magnesium metatitanate (Cmcm, orthorhombic)
functional: MACE-MPA-0+D3(BJ) (machine-learned potential)
cell volume per atom: 9.7 Å³ per atom
expt.: MgTiO3 (R-3): volume = 10.25 Å³/atom (diffraction)

Hf3Ru2Cu (P4/mmm)
functional: r²SCAN
cell volume per atom: 16.8 Å³ per atom

Al7As5Sb2 (I-4m2)
functional: GGA-PBEsol
cell volume per atom: 24.5 Å³ per atom

silver aluminum oxide (I-42d, tetragonal)
functional: HISS
cell volume per atom: 12.6 Å³ per atom
expt.: AgAlO2 (P63/mmc): volume = 11.09 Å³/atom (diffraction)

Fr2AgAsCl6 (Fm-3m), +1.2% biaxial strain in the (001) plane
functional: r²SCAN
cell volume per atom: 29.4 Å³ per atom

Sn2Zn2MgSe5 (R3m, rhombohedral)
functional: GGA-PBEsol
cell volume per atom: 21.8 Å³ per atom

BiTaNa2O6 (R3, rhombohedral), under biaxial strain of -1.6% in the (10-10) plane
functional: GGA-PBEsol
cell volume per atom: 12.2 Å³ per atom

CSi3 (P2/m, monoclinic)
functional: PET-OMat-S (machine-learned potential)
cell volume per atom: 15.2 Å³ per atom

AgSbS (Pmn21)
functional: r²SCAN
cell volume per atom: 23.4 Å³ per atom

BWO (Aea2, orthorhombic), uniaxial strain ∥ [010]: -0.75%
functional: r²SCAN+SOC
cell volume per atom: 13.9 Å³ per atom
expt.: unstrained Bi2WO6 (Pca21): volume = 13.53 Å³/atom (296 K, diffraction)

ordered Ba0.5Ca0.5ZnGe (Imm2, orthorhombic)
functional: SOGGA
cell volume per atom: 23.9 Å³ per atom

Ni2Si3 (P63/mmc, hexagonal)
functional: r²SCAN
cell volume per atom: 12.8 Å³ per atom